First-principles data

1. ZnGeS3 (space group R-3): HSE06 theoretical band gap 1.99 eV
2. V-Ni-Pd compound V2Ni5Pd5 (space group Pmmm): r2SCAN theoretical band gap 0.00 eV
3. Y2Cu2Se (yttrium copper selenide) (space group P-6m2): MS2 theoretical band gap 0.00 eV
4. CoPSe (space group P2_1/c): HSE06 theoretical band gap 0.92 eV
5. Pt5Au (space group P4/mmm): vdW-DF-cx theoretical band gap 0.00 eV
6. Mo-Al compound Mo3Al4 (space group I4/mmm): SOGGA theoretical band gap 0.00 eV
7. HfAc2N2S2 (space group I4/mmm), uniaxially strained by -1.5% along [001]: HSE06 theoretical band gap 2.01 eV
8. HgZn2CdSe3Te (space group Cm), ordered, space group Cm, 50% unlike pairs: HSE06 theoretical band gap 1.08 eV
9. C3H5AuClN (space group P2_1/m), under 4 GPa pressure: HSE06+D3 theoretical band gap 4.01 eV
10. In4AlAsSb4 (space group R3m), -1% biaxial strain in the (0001) plane: r2SCAN theoretical band gap 0.00 eV
11. CuTi2Te4 (copper titanium telluride) (space group C2/m): PBEsol theoretical band gap 0.00 eV
12. W2Nb4Si3Ge (space group Imma): HSE06 theoretical band gap 0.00 eV
13. C4O2Se4 (space group P2_1/c), under 1.5 GPa pressure: DD-RSH-CAM+SOC theoretical band gap 4.12 eV
14. CH7Ga3O (space group P-1), biaxial ε∥ = -1.2%, (010) plane: HSE06+D3(BJ) theoretical band gap 3.64 eV
15. C2H18ZnN2O12S2 (space group P-1), under 1 GPa pressure: GW (G₀W₀@r²SCAN) theoretical band gap 8.54 eV
16. Ga2AlN3 (gallium aluminum nitride) (space group P3m1), biaxial ε∥ = -1%, (0001) plane: rVV10 theoretical band gap 2.44 eV; vs measured: Ga2AlN3 (alloy, P63mc): band gap = 4.09 eV (film, photoluminescence peak)